Calculated properties

hexagonal Ta₅VN₆ in No. 174 was studied in PBEsol, where its cell volume per atom equals 10.9 Å³ per atom. Within rVV10, Sn2SeS in Pmc21 is found to have a cell volume per atom of 27.4 Å³ per atom. Within HSE06, orthorhombic TaHfMo₂P₄ in No. 38 is found to have a ΔHf of -0.93 eV per atom. tetragonal strontium orthogermanate in No. 139 (+2% (001) biaxial strain, out-of-plane dimension fixed) was studied in HSE06+BSE, where its real part of the complex refractive index at 589 nm with excitonic effects equals 2.058. monoclinic AgAuS in No. 11 ((100) plane strained biaxially by -1%) was studied in r²SCANh, where its computed Eg equals 0.94 eV. Within PBEsol, monoclinic LiCd₂InTe₃Se in No. 8 (remark: doubtful) is found to have a total (electronic + ionic) dielectric constant of 10.8. B20 nickel monosilicide was studied in AM05, where its density of states N(E) averaged over approximately EF ± 0.2 eV equals 0.333 states/eV per atom. HfPdGa in P-6m2 was studied in PBEsol, where its cell volume per atom equals 16.6 Å³ per atom. Experimentally, HfPdGa (P-62c) has a volume of 16.99 Å³/atom (293 K, diffraction).